Simulation summary

Within r2SCAN, ZrTaNbSb in I4/mmm is found to have a mean atomic volume of 20 Å^3/atom.

F6 Li2 Nb1 in P-31m was studied in r2SCAN, where its theoretical E_gap equals 0.0 eV.

Ti4PtNiAl6 in Imm2 was studied in MACE-MPA-0 (machine-learned potential), where its enthalpy of formation equals -0.5 eV per atom.

Within SG4, Ge2 Mg4 Pd1 Rh1 in P-6m2 is found to have a N(E) within ~0.2 eV of E_F of 0.185 states/eV per atom.

Al2 La1 Ni4 in I4/mmm was studied in r2SCAN, where its mean atomic volume equals 14 Å^3/atom.

Ag1 As1 Li1 Mn1 Te4 in I-4 was studied in PBEsol+SOC, where its N(E) within ~0.2 eV of E_F equals 0.238 states/eV per atom, its largest on-site spin moment equals 3.955 μB and its highest atom-resolved orbital moment m_L in absolute value equals 0.059 μB.

Mg1 Sr4 Te5 in I4/mmm was studied in PBEsol, where its enthalpy of formation equals -1.5 eV per atom.

Within EAM (force field), Al2 Ti1 in I4_1/amd (at 15 GPa) is found to have a mean atomic volume of 15 Å^3/atom. Measurements on Al2 Ti1 (Cmmm) at ambient pressure find a volume of 16.09 Å³/atom (diffraction).

Within HSE06, Al4SiC4 in P63mc (at 3 GPa) is found to have a mean atomic volume of 11 Å^3/atom. Experimentally, Al4SiC4 (P63mc) at ambient pressure has a volume of 11.20 Å³/atom (298 K, diffraction).

In3 Mn2 Pt1 in P4/mmm (on the lattice of Mn2NiIn3) was studied in PBEsol, where its N(E) within ~0.2 eV of E_F equals 0.594 states/eV per atom, its spin polarization P close to the Fermi level equals 6.07 % and its largest on-site spin moment equals 2.789 μB.

Within PBEsol+U+SOC, KScSSe in R3m is found to have an electron effective mass m* of 0.64 m_0.

Within rev-vdW-DF2, As1 B3 In2 N4 in Imm2 (+4.5% biaxial strain in the (001) plane, other dimensions held) (remark: doubtful: the k-mesh, or the interpolation on it, may be too coarse) is found to have a N(E) within ~0.2 eV of E_F of 0.249 states/eV per atom.

Within PBEsol, Ru1 Zr4 in R-3m (remark: without LO-TO splitting) is found to have a highest optical phonon frequency at Γ of 195 cm⁻¹.

C10H2I2O2S2 in P21/c (at 1.5 GPa) was studied in CHGNet 0.3.0+D3(BJ) (machine-learned potential) (remark: doubtful: it relaxed to a cell whose proportions differ from the given one's by over 8%; without LO-TO splitting), where its highest optical phonon frequency at Γ equals 3246 cm⁻¹.

B4 Mo3 V1 in P-1 was studied in LDA (remark: doubtful: it includes the strain energy of another functional's geometry), where its enthalpy of formation equals -0.6 eV per atom.

Within PBEsol, O5 Sb2 in Pbam is found to have a mean atomic volume of 12 Å^3/atom. Measurements on O5 Sb2 (C2/c) find a volume of 11.37 Å³/atom (diffraction).